HfTiOS (space group P-3m1, no. 164); GGA-PBEsol (remark: without LO-TO splitting); highest Γ-point phonon frequency 467 cm⁻¹
Au2CuVTe4 (space group P-42m, no. 111); HISS (remark: doubtful: the k-points may have missed a band edge, or a crossing of bands); calculated bandgap 0.96 eV
Al2CO (space group R-3m, no. 166); r2SCAN meta-GGA (remark: without LO-TO splitting); highest Γ-point phonon frequency 789 cm⁻¹
WMnAl (space group I4mm, no. 107), in the CrMnAl lattice; WC; near-Fermi-level density of states (DOS, window half-width ≈ 0.2 eV) 0.397 states/eV per atom; mean magnitude of the group velocity on the Fermi surface 3.787 10⁵ m/s
ZnCd3At8 (space group P-3m1); PET-MAD-S 1.6+D3(BJ) (machine-learned potential); E_form -0.68 eV/atom
zinc-blende BeS (space group F-43m); DFT-LDA (remark: without LO-TO splitting); highest Γ-point phonon frequency 588 cm⁻¹
CaAs2O6 (space group P-31m, no. 162); RPA@r2SCAN; E_form -2.06 eV/atom
Zn2GeO4 (space group Cmmm, no. 65); GGA-PBEsol; mean atomic volume 10.5 A^3/atom; vs observed: Zn2GeO4 (R-3): volume 13.41 Å³/atom (diffraction)
GaAl2P3 (space group P3m1, no. 156), at 1.5 GPa; r2SCAN meta-GGA; relative change in volume ΔV/V0 -1.600 %
NbPt2 (space group P6/mmm, no. 191), at 12 GPa; GGA-PBEsol; mean atomic volume 15.1 A^3/atom; vs observed: NbPt2 (Immm) at ambient pressure: volume 15.60 Å³/atom (diffraction)
Ti2NbSi2 (space group P4/mbm), -3% uniaxial strain along [110]; r2SCAN meta-GGA; mean atomic volume 15.2 A^3/atom
Mg2Sn2P3As (space group C2, no. 5); PBEsol+D3(BJ); mean atomic volume 24.8 A^3/atom